Simulation summary

Crystal & Symmetry & Functional & Average volume per atom [A^3/atom] & lab value \\
\hline
Sc$_5$SbS$_4$ & Immm & r2SCAN+rVV10 & 19.1 & - \\
PbTe$_3$ & P4/mmm & r2SCAN+rVV10 & 33.1 & - \\
Sm2Rh2Cu & Immm & r2SCAN+rVV10 & 19.7 & - \\
Ag$_2$KAsO$_4$ & I$\bar{4}$2m & r2SCAN & 15.3 & volume 15.42 Å³/atom (293 K, diffraction) \\